rhombohedral SrTl2MoWO8 in R3m | r²SCAN50 | theoretical lowest direct band-gap energy E_dir: 7.542 eV
rhombohedral CdHg2Zn2S5 in R3m, at a pressure of 8 GPa | HSE06 | theoretical lowest direct band-gap energy E_dir: 1.403 eV | hole effective mass (harmonic mean over directions): 0.404 m0
layered hexagonal MgMoN2, +0.5% uniaxial strain parallel to [11-20] | TASK | theoretical lowest direct band-gap energy E_dir: 1.880 eV
TaNbO5 in P4/nmm | r²SCAN0 | theoretical lowest direct band-gap energy E_dir: 5.186 eV
rhombohedral YGaN2 in R-3m | r²SCAN0 | theoretical lowest direct band-gap energy E_dir: 4.297 eV
triclinic C10H6Cl2N2S2 in P-1, at a pressure of 4 GPa | HSE06+D3(BJ) | theoretical lowest direct band-gap energy E_dir: 2.990 eV | hole effective mass (harmonic mean over directions): 2.982 m0
triclinic C7H3ClN2O2 in P-1 | LDA | theoretical lowest direct band-gap energy E_dir: 2.597 eV
InAsS4 in I-4 | HISS+SOC | theoretical lowest direct band-gap energy E_dir: 4.112 eV | hole effective mass (harmonic mean over directions): 0.946 m0 | VRH shear modulus G: 11.28 GPa | E_Hill: 28.01 GPa | elastic stiffness constant C11: 31.19 GPa | elastic stiffness constant C12: 2.75 GPa
In2Al3P4Sb in Imm2 | HSE06 | theoretical lowest direct band-gap energy E_dir: 1.698 eV
SnO2 in Fd-3m | TASK | theoretical lowest direct band-gap energy E_dir: 3.612 eV; vs expt.: SnO2 (tetragonal, P42/mnm): band gap = 3.54 eV (300 K)
rhombohedral B2PAs in R3m, +1.2% (10-10) biaxial strain | WC | theoretical lowest direct band-gap energy E_dir: 2.667 eV
beta-krypton difluoride in P4_2/mnm | GLLB-SC | theoretical lowest direct band-gap energy E_dir: 5.755 eV
tetragonal Pb2ScO3F in P4/nmm | GW (G₀W₀@r²SCAN) | theoretical lowest direct band-gap energy E_dir: 2.975 eV
BaAgTeF in P4/nmm | HSE06 | theoretical lowest direct band-gap energy E_dir: 2.616 eV
orthorhombic Ge5S3Se2 in Immm | PBE0 (remark: doubtful: the k-mesh, or the interpolation on it, may be too coarse) | theoretical lowest direct band-gap energy E_dir: 0.504 eV
tetragonal RuIn3 in P4_2/mnm, +2% (110) biaxial strain | CAM-B3LYP | theoretical lowest direct band-gap energy E_dir: 3.227 eV
orthorhombic LaScO2Se in Cmcm, +3.6% uniaxial strain parallel to [100] | PBEsol | theoretical lowest direct band-gap energy E_dir: 2.087 eV
triclinic NS2 in P-1, at a pressure of 4.5 GPa | rVV10 | theoretical lowest direct band-gap energy E_dir: 0.698 eV
MgZn3Hg2S2Se4 in Cm | PBE0 | theoretical lowest direct band-gap energy E_dir: 2.092 eV
C24H10F24N10Ir2 in P-1 | DD-r²SCANH | theoretical lowest direct band-gap energy E_dir: 6.444 eV
defect chalcopyrite mercury gallium selenide | r²SCAN | theoretical lowest direct band-gap energy E_dir: 1.381 eV; vs expt.: smallest direct gap = 1.95 eV (thiogallate, 300 K, optical)
elpasolite cesium silver bismuth bromide | HSE06@PBE | theoretical lowest direct band-gap energy E_dir: 3.218 eV; vs expt.: Cs2AgBiBr6 (Fm-3m): smallest direct gap = 2.5 eV (film, optical absorption)
rhombohedral HfTiNi2Si2 in R3m, -0.5% (0001) biaxial strain | HSE06 | theoretical lowest direct band-gap energy E_dir: 1.533 eV | hole effective mass (harmonic mean over directions): 0.688 m0 | strain-induced change in total energy: 1.075 meV atom⁻¹ | avg. in-plane stress (+ = tension): -1.777 GPa
c-boron nitride | GW (G₀W₀@PBE) | theoretical lowest direct band-gap energy E_dir: 11.04 eV; vs expt.: BN (hexagonal (h-BN), P63/mmc): smallest direct gap = 6.4 eV (film, 300 K, photocurrent spectroscopy)
monoclinic Cs4BiPO5 in Cm | PBEsol | theoretical lowest direct band-gap energy E_dir: 1.891 eV
SnTiO4 in Cc | r²SCAN | theoretical lowest direct band-gap energy E_dir: 4.529 eV
rhombohedral InGa3BP5 in R3m, biaxially strained by -2.25% in the (11-20) plane, cell otherwise fixed | GW (G₀W₀@r²SCAN) | theoretical lowest direct band-gap energy E_dir: 0.850 eV
BaTl2Se2O8 in R-3m | HSE06 | theoretical lowest direct band-gap energy E_dir: 5.676 eV | VRH shear modulus G: 4.25 GPa | E_Hill: 12.02 GPa | elastic stiffness constant C11: 32.09 GPa | elastic stiffness constant C12: 30.00 GPa | elastic stiffness constant C13: 13.83 GPa
high-temperature barium metasilicate, -3.6% (100) biaxial strain | TM | theoretical lowest direct band-gap energy E_dir: 4.881 eV
cubic Pb2TiSnO6 in Fm-3m | PBEsol+U | theoretical lowest direct band-gap energy E_dir: 2.560 eV
monoclinic strontium aluminate, biaxially strained by -1.5% in the (010) plane, cell otherwise fixed | revM11 | theoretical lowest direct band-gap energy E_dir: 11.75 eV | optical transition energy (median): 19.48 eV; vs expt.: unstrained SrAl2O4 (P21): band gap = 6.5 eV
CaAl2As2 in R-3m, +3.6% shear strain between [1-100] and [11-20] | r²SCAN-L | theoretical lowest direct band-gap energy E_dir: 1.261 eV